* Mg4LaY (F-43m, no. 216), (110)-plane biaxial strain: -3%: PET-MAD-S 1.6 (machine-learned potential) volume 25.9 Å^3/atom
* InAl2 (C2/m, no. 12): SevenNet-l3i5 (machine-learned potential) volume 20.3 Å^3/atom
* Lu2ScS4 (Cm, no. 8): GGA-PBEsol volume 20.9 Å^3/atom
* NaCaYF6 (P3, no. 143): PET-MAD-S 1.6 (machine-learned potential) volume 12.1 Å^3/atom
* Tl3H2F (Immm), at 1.5 GPa: HSE volume 18.4 Å^3/atom
* RbCN (Pmmn): AM05 volume 27.1 Å^3/atom
* InGaAlAs3 (P3m1): PBEsol+D3(BJ) volume 23.9 Å^3/atom
* Na2BiInS4 (P2/m, no. 10): SevenNet-0 (machine-learned potential) volume 23.1 Å^3/atom
* Cd3Te2Cl2 (I2_13, no. 199): r²SCAN (remark: doubtful: two programs disagree under PBEsol) volume 29.9 Å^3/atom
* alpha-Li2O: PET-OMAD-S (machine-learned potential) volume 8.0 Å^3/atom [measured: volume 8.23 Å³/atom (diffraction)]
* In3Te4 (R-3m), +0.5% biaxial strain in the (0001) plane: HSE06+D3(BJ) volume 29.2 Å^3/atom
* HgZn3Se2Te2 (Cm): Stillinger-Weber (force field) volume 26.8 Å^3/atom
* TaSi (Pnma): PET-OMAD-S (machine-learned potential) volume 15.0 Å^3/atom
* In2O3 (C2/m, no. 12): GGA-PBEsol volume 13.2 Å^3/atom [measured: In2O3 (R-3c): volume 12.61 Å³/atom (diffraction)]
* YScCu2Ge2 (P3m1): LDA volume 16.5 Å^3/atom
* Hf2Ge (I4/mcm), +1.5% uniaxial strain along [100]: r²SCAN volume 19.4 Å^3/atom
* L12 PdCu3 (Pm-3m), at 3 GPa: LDA volume 11.7 Å^3/atom [measured: PdCu3 (Pm-3m) at ambient pressure: volume 12.56 Å³/atom (diffraction)]
* Ga2AlBP4 (I-42m): PET-OMAD-S (machine-learned potential) volume 17.7 Å^3/atom
* SrLa2O4 (Fd-3m, no. 227): GGA-PBEsol volume 19.2 Å^3/atom
* ordered Mg0.4Cd0.4Hg0.2Te (R3m, no. 160), (0001)-plane biaxial strain: -1.2%: r²SCAN volume 34.2 Å^3/atom
* Pb4CdSTe4 (R-3m), at 2 GPa: HSE volume 30.3 Å^3/atom
* Pd3MoSe5 (R3): SOGGA volume 17.9 Å^3/atom
* MgPSe3 (R-3, no. 148): HSE06+D3 volume 24.2 Å^3/atom [measured: volume 23.91 Å³/atom (diffraction)]
* LaZnSi (Imma, no. 74): r²SCAN volume 22.5 Å^3/atom